Simulation summary

Calculations on D022 GeMn<sub>3</sub> with N12 (remark: not the ground state) yield an atomic volume of 11 Å3/atom. Calculations on AlCuSSe [I2<sub>1</sub>2<sub>1</sub>2<sub>1</sub>, #24] with MACE-MPA-0 (machine-learned potential) yield an atomic volume of 20 Å3/atom. With MEAM (force field), we obtain for MnNi<sub>7</sub> [Fm-3m, #225] ((001) biaxial strain, ε = -1.5%) an atomic volume of 11 Å3/atom. Calculations on BrIIn<sub>2</sub>Se<sub>2</sub> [Cm, #8] with rVV10 (remark: doubtful: it relaxed to a cell whose proportions differ from the given one's by over 8%) yield an atomic volume of 33 Å3/atom. With DFT (PBEsol), we obtain for fluorite-type strontium difluoride (Pnma symmetry before optimization) (remark: doubtful: a label or description may not fit the structure that was computed) an atomic volume of 16 Å3/atom. Experiment gives it a volume of 15.54 Å³/atom (diffraction). Calculations on SeSn<sub>3</sub>Te<sub>2</sub> [Immm, #71] with DFT (PBEsol) yield an atomic volume of 29 Å3/atom. Calculations on MgZnZr [P4/nmm, #129] ((001) biaxial strain, ε = +2.4%) with HSE12s yield an atomic volume of 20 Å3/atom. With GFN1-xTB (tight binding), we obtain for ZrTi2Se6 [R-3] (+4.5% biaxial strain in the (0001) plane) (remark: doubtful: it relaxed to a cell whose proportions differ from the given one's by over 8%) an atomic volume of 22 Å3/atom.